DFT results

With r2SCAN, we obtain for tetragonal ordered Hg0.5Cd0.5Te [I-42d] a formation energy per atom of -0.38 eV per atom.
With r2SCAN, we obtain for the (10-1) face of pavonite (AgBi3S5) an E_surf of 0.40 J/m^2.
Calculations on orthorhombic Sr2OI2 [Ibam] with an estimate of Ce³⁺'s light (r²SCAN+U ΔSCF and a learned potential's force constants, scaled to measurement) yield an estimated E_em (Ce³⁺, 5d→4f) of 2.69 eV.
Calculations on orthorhombic Al5As3Se3 [Pmm2] with r²SCAN+rVV10 yield a ρ_calc of 3.79 g cm⁻³, an energy above the convex hull of competing phases of 8 meV atom⁻¹ and a cohesive energy of 4.05 eV per atom.
With r²SCAN+rVV10, we obtain for orthorhombic C2N2SeS2 [Pnma] an average volume per atom of 18.9 Å³/atom. In experiments on it, the volume is 20.39 Å³/atom (diffraction).
Calculations on orthorhombic rubidium cadmium bromide (RbCdBr3) [Pnma] with r²SCAN+rVV10 yield an average volume per atom of 30.7 Å³/atom.
With HSE06, we obtain for monoclinic Mg4Mo2O9 [C2/c] a computed smallest direct gap of 1.92 eV and a ρ_calc of 4.53 g cm⁻³.
With r²SCAN+rVV10, we obtain for otavite (CdCO3) [R-3c] a net magnetic moment μ of 0.00 μB per atom.
Calculations on monoclinic NaTmW2O8 [P2/c] with r2SCAN yield a formation energy per atom of -2.75 eV per atom.
Calculations on rhombohedral CuAu4 [R-3m] with r2SCAN yield a ρ_calc of 17.15 g cm⁻³, an energy above the convex hull of competing phases of 28 meV atom⁻¹, a cohesive energy of 3.52 eV per atom and a density of states at the Fermi level of 0.28 per eV per atom.
Calculations on Sc3SbS [C2/c] with r²SCAN+rVV10 yield a bulk modulus K of 78 GPa.
With r²SCAN+rVV10, we obtain for La2NI2 [R-3m] an average volume per atom of 29.5 Å³/atom.
With r2SCAN, we obtain for tetragonal diiron arsenide (Fe2As) [P4/nmm] a net magnetic moment μ of 0.00 μB per atom.
With r2SCAN, we obtain for monoclinic Sr2RuNbO6(11-2) [P21/c] an E_surf of 1.39 J/m^2.
Calculations on antifluorite K2O [Fm-3m] with derived from r²SCAN, and from the RPA on the lowest face (on RPBE's orbitals, with r²SCAN's relaxation) yield a RPA Griffith toughness of 0.14 MPa √m.
Calculations on monoclinic RhSi29N40 [Pm] with r2SCAN yield a formation energy per atom of -1.18 eV per atom.
Calculations on tetragonal La5IrSe4(001) [I4/m] with r2SCAN yield an E_surf of 0.58 J/m^2.
Calculations on hexagonal FeNb4S8 [P63/mmc] with r2SCAN yield an average volume per atom of 18.2 Å³/atom.
With the study of adsorption in HSE06 (starting from r²SCAN's structures), we obtain for tetragonal SrAg8Al4(100) [I4/mmm] a COOH adsorption energy (HSE06) of -1.30 eV, a HSE06 adsorption energy difference (COOH minus HCOO) of 1.176 eV and a HCOO adsorption energy (HSE06) of -2.48 eV.
Calculations on tetragonal CaY2S2F4 [I4/mmm] with HSE06 yield a computed band gap of 2.70 eV.
Calculations on Zn3InAlO6 [R3m] with a fit to the RPA's screening (on r²SCAN's bands) yield a screening parameter μ of 1.42 Å⁻¹.
Calculations on orthorhombic HfTaRe [Imma] with r2SCAN yield a shear modulus G of 96 GPa and a Young's modulus of 251 GPa.
Calculations on cubic ZrOSe [P213] with HSE06 yield a HSE06 conduction-band complexity factor of 4.5, a minimum eigenvalue of the electron effective mass tensor at the HSE06 level of 0.98 m_0, a HSE06 electron effective mass along the heaviest direction of 0.98 m_0, a HSE06 minimum direct CB1–CB2 splitting near the CBM of 0.01 eV, an assured electron complexity factor (HSE06) of 4.5 and an assured HSE06 electron DOS effective mass of 2.67 m_0.
Calculations on tetragonal Ni5Sb [I4/mmm] (NM calculation) with r²SCAN+rVV10 yield an average volume per atom of 12.6 Å³/atom.
With r2SCAN, we obtain for L10 manganese aluminum a root-mean-square Fermi speed ⟨v_F²⟩^(1/2) of 5.04 10⁵ m/s, an unscreened plasma frequency along a of 3.32 eV, a b-axis plasma energy ħω_p of 3.32 eV and a Drude plasma frequency for E ∥ c of 5.44 eV.
With r²SCAN, harmonic, we obtain for cubic Nb3Zn3N [Fd-3m] (element: N) a lowest Γ-point optical phonon frequency (r2SCAN, negative if imaginary) of 93 1/cm, a r2SCAN wavenumber of the highest optical mode at Γ excluding the non-analytical term of 572 1/cm, a minimum r2SCAN phonon frequency at cell-doubling zone-boundary points (negative if imaginary) of 80 1/cm, a max. imag. phonon freq. (r2SCAN, listed as negative, 0 if none) of 0 1/cm, a max. phonon freq. (r2SCAN) of 572 1/cm and a ⟨ω_ph⟩ (r2SCAN) of 225 1/cm.
Calculations on PtSe2 [R-3m] with r²SCAN+rVV10 yield a ρ_calc of 8.63 g cm⁻³, an energy above the convex hull of competing phases of 10 meV atom⁻¹ and a cohesive energy of 4.27 eV per atom. Experiment gives PtSe2 (P-3m1) a density of 9.53 g/cm³.
With PBEsol against the same mixture relaxed again, we obtain for cubic TiTaRu2 [Fm-3m] (compare: mixture) an E(compound) − E(competing-phase mixture) in PBEsol of 25 meV atom⁻¹.
Calculations on orthorhombic HfRhGe(201) [Pnma] with r2SCAN yield an E_surf of 2.05 J/m^2.
With r2SCAN, we obtain for orthorhombic Fe5B2 [Cmmm] an average volume per atom of 9.7 Å³/atom.
Calculations on triclinic Ta7Nb8SnC16 [P-1] (NM calculation) with r2SCAN yield a formation energy per atom of -0.49 eV per atom.
With r2SCAN, we obtain for tetragonal DyCu4Ga8 [I4/mmm] a bulk modulus K of 101 GPa.